With HSE03, we obtain for hexagonal GaInO3 in P6_3/mmc, No. 194 a theoretical minimum direct energy gap of 3.216 eV. In the lab, GaInO3 (β-Ga2O3 type, C2/m) shows a band gap of 3.3 eV (approximate).

With r²SCAN-L, we obtain for Zn3MgSe3Te in Amm2, No. 38 an effective mass of electrons of 0.15 m_0.

Calculations on Ti3MoAl2 in P-3m1 with HSE (remark: doubtful: the average over energy may be far from the value at the Fermi level itself, and can even change the other way) yield a D(E) averaged from about 0.2 eV below to about 0.2 eV above E_F of 0.211 states/eV per atom.

Calculations on La2GeBr2 in P-3m1, No. 164 (shear strain of +2.25% between the [1-100] and [11-20] directions) with r²SCAN+D3(BJ) (remark: doubtful) yield a hole effective mass (harmonic mean over directions) of 0.969 m_0.

With PET-OMat-S (machine-learned potential), we obtain for Y4ScP5 in I4/m a K_0 of 84 GPa.

Calculations on Ni2Mn in C2/m, No. 12 (+0.75% [010] uniaxial strain) with N12 yield a magnetic moment per atom of 0.00 Bohr magnetons per atom.

With PET-OMAD-S (machine-learned potential), we obtain for Al5PAs3Sb in Imm2, No. 44 a Debye characteristic temperature from elastic data of 356.9 K.

With GGA-PBEsol, we obtain for NiPtAl12 in P-1 a volume of 15.2 Å^3/atom.

With r²SCAN, we obtain for GaAu2PdSc4 in R-3m, No. 166 a unit-cell edge length a of 4.747 Å, a c of 23.23 Å, a theoretical density of 8.240 g/cm^3 and a mean nearest-neighbour distance of 2.872 Å.

With GGA-PBEsol, we obtain for ScMnPt2 in P4/mmm (-1.2% biaxial strain in the (001) plane) a magnetic moment per atom of 0.97 Bohr magnetons per atom.

Calculations on LaCaNaBr6 in P3, No. 143 (lattice fixed to that of NaPbLaBr6) with r²SCAN yield a G_Hill of 12.28 GPa, a Young's modulus (Voigt–Reuss–Hill average) of 32.38 GPa, an elastic constant C11 of 43.45 GPa, an elastic constant C12 of 18.64 GPa and an elastic constant C13 of 26.13 GPa.

Calculations on AuAgPd2In in R3m with HSE yield a theoretical band gap of 0.00 eV.

Calculations on PtRu in Pmma, No. 51 with MVS yield a D(E) averaged from about 0.4 eV below to about 0.4 eV above E_F of 1.434 states/eV per atom.

Calculations on 3R-AgInO2 with r²SCAN yield an effective mass of electrons of 0.31 m_0.

Calculations on Sn3TiTeS7 in Pm, No. 6 with r²SCAN+D3(BJ) yield an enthalpy of formation of -0.72 eV/atom.

Calculations on GaPd6 in R-3, No. 148 with r²SCAN yield an enthalpy of formation of -0.22 eV/atom.

With PBE0, we obtain for C18H16Cl2N4O2Te2 in P-1, No. 2 a theoretical band gap of 3.07 eV.

Calculations on HgCdSTe in P3m1, No. 156 (biaxially strained by +0.5% in the (11-20) plane) with GGA-PBEsol yield a lowest zone-centre optic mode frequency (negative when imaginary) of 24.24 1/cm.

Calculations on RhBiSe in P213 (+3% biaxial strain in the (111) plane, other dimensions held) with sX-LDA yield a theoretical band gap of 0.31 eV.

Calculations on TaRb2Br6 in Fm-3m, No. 225 (lattice fixed to that of K2TaBr6) with r²SCAN yield a mean nearest-neighbour distance of 2.814 Å and a ⟨d_NN⟩ (Rb site, 12-fold coordination) of 3.704 Å.

With r²SCAN+D3(BJ), we obtain for C16H10ZnN4O2 in P-1, No. 2 (remark: doubtful: it relaxed to a cell whose proportions differ from the given one's by over 8%) a K_0 of 17 GPa.

Calculations on PdZrSi in Pnma, No. 62 (biaxially strained by +3% in the (001) plane) with GGA-PBEsol yield a volume of 16.7 Å^3/atom.

Calculations on γ-GaSe in R3m (at 3 GPa) with DD-r²SCANH yield a theoretical minimum direct energy gap of 2.004 eV. Measurements on GaSe (R3m) at ambient pressure find a band gap of 2.0 eV.

With GGA-PBEsol, we obtain for Y8Te3 in R-3m, No. 166 (at 8 gigapascals) a D(E) averaged from about 0.4 eV below to about 0.4 eV above E_F of 0.970 states/eV per atom.

Calculations on NiCoVSi3 in R3m, No. 160 (+2.25% [1-100] uniaxial strain) with SevenNet-0 (machine-learned potential) yield a volume of 13.4 Å^3/atom.

With HSE, we obtain for MgRbCsI4 in I4mm, No. 107 a volume of 45.8 Å^3/atom.

Calculations on Cu2GeTe3 in Cm (Cm order) with MS1 yield a D(E) averaged from about 0.4 eV below to about 0.4 eV above E_F of 0.397 states/eV per atom.

Calculations on Zn6CdSe7 in R3m, No. 160 (+1.5% biaxial (0001) strain at constant perpendicular cell length) with HSE yield a theoretical band gap of 1.86 eV.

Calculations on AlB3N4 in Imm2, No. 44 with DFT-LDA yield a theoretical minimum direct energy gap of 2.723 eV.

With r²SCAN, we obtain for GaRuCl6 in R-3, No. 148 (biaxially strained by +3% in the (0001) plane) a magnetic moment per atom of 0.12 Bohr magnetons per atom.

Calculations on CrTi6Sb2 in Amm2, No. 38 with OFR2 yield a D(E) averaged from about 0.2 eV below to about 0.2 eV above E_F of 1.064 states/eV per atom.

Calculations on monoclinic AgCNS (+3% [100] uniaxial strain) with N12-SX yield a theoretical minimum direct energy gap of 3.722 eV.